Simulation summary

| Compound | Symmetry | Case | Functional | Remark | Result | measured |
|---|---|---|---|---|---|---|
| tetragonal Pt2CoAl3 | P4/mmm | - | LDA | - | average DOS within approximately ±0.2 eV of the Fermi level 0.526 states/eV per atom | - |
| Ga4TeS3 | P1 | - | N12 | - | calculated energy band gap 1.1 eV | - |
| orthorhombic TiPtGe2 | Pmc21 | +1.5% [010] uniaxial strain | r²SCAN | - | calculated energy band gap 0.0 eV | - |
| MnAuCoGe | F-43m | - | HSE | - | average DOS within approximately ±0.2 eV of the Fermi level 0.185 states/eV per atom; spin polarisation near the Fermi level -31.87 %; largest single-site spin moment (m_max) 4.329 Bohr magnetons | - |
| tetragonal LaRh2Ga2 | P4/nmm | - | GGA-PBEsol | - | C33 181.1 GPa; C44 27.56 GPa; Poisson's ratio ν_H in the Hill approximation 0.385; longitudinal wave speed c_L in a polycrystal 4.439 km s⁻¹; polycrystalline shear wave velocity 1.920 km s⁻¹; Debye temperature (elastic) 244.6 K | Debye temperature = 220 K (polycrystal, calorimetric, relaxation calorimetry) |
| trigonal Ca2TeCl2 | P-3m1 | - | r2SCAN+D3(BJ) | - | bulk modulus B_0 42 GPa | - |
| GeAsSe | Pnna | +1.5% uniaxial strain along [100] | rev-vdW-DF2 | - | volume per atom 26 Å^3/atom | unstrained GeAsSe (Pnna): volume = 24.94 Å³/atom (diffraction) |
| AlGaP2Te4Se4 | P1 | -0.5% uniaxial strain along [100] | rev-vdW-DF2 | - | calculated energy band gap 0.7 eV | - |
| tetragonal ordered In0.5Al0.5S | I-42d | - | HSE | - | electron effective mass 0.41 mₑ | - |
| monoclinic K2Ge2Se5 | P21/c | - | HSE | - | calculated E_g^dir 2.951 eV | - |
| cubic Nb4CuTe8 | F-43m | in the V4CuTe8 lattice | r²SCAN | - | bulk modulus B_0 77 GPa | - |
| monoclinic OsO4 | C2/c | 1.5 GPa | HLE17 | - | onset energy of strong light absorption (abs. coeff. 10/μm) 3.269 eV; reflectivity R(λ = 589 nm) 18.44 %; real refractive index (589 nm) 2.505; k at 589 nm 0.000; real refractive index (193 nm) 1.946; k at 193 nm 1.094 | - |
| monoclinic CsKPH5 | Cm | - | r²SCAN | - | calculated energy band gap 2.7 eV | - |
| orthorhombic Sc2SbTe | Pmmn | - | r²SCAN | - | bulk modulus B_0 68 GPa | - |
| tetragonal K2NaGeOF5 | I4mm | +2.25% (110) biaxial strain | GW (G0W0 from r2SCAN) | - | calculated E_g^dir 7.195 eV | - |
| triclinic PdO2F5 | P1 | 0.5 GPa | r2SCAN+D3(BJ) | - | reflectivity R(λ = 589 nm) 13.61 %; real refractive index (193 nm) 0.360; k at 193 nm 1.652 | - |
| orthorhombic MoS3 | Pnma | - | rev-vdW-DF2 | - | calculated energy band gap 0.6 eV | - |
| monoclinic YSc2AlN4 | C2/m | - | PET-OMat-S (machine-learned potential) | - | bulk modulus B_0 183 GPa | - |
| ZrGaNi6 | P4/mmm | - | HISS | - | average DOS within approximately ±0.2 eV of the Fermi level 0.258 states/eV per atom | - |
| CuInSe2 | C2/m | - | HSE | doubtful: it includes the strain energy of another functional's geometry | E_f -0.4 eV/atom | CuInSe2 (I-42d): formation enthalpy = -200 kJ/mol |
| tetragonal SrMnSn | P4/nmm | 1 GPa | HSE | - | calculated energy band gap 0.2 eV | - |
| hexagonal InTa3Bi5 | P6/mmm | - | PET-OMat-S (machine-learned potential) | - | bulk modulus B_0 34 GPa | - |
| trigonal Pt2Pd3Si4 | P3m1 | 10 GPa | HISS | - | average DOS within approximately ±0.2 eV of the Fermi level 0.224 states/eV per atom | - |
| trigonal CaPbTeO6 | P312 | - | GGA-PBEsol | - | electron effective mass 0.38 mₑ | - |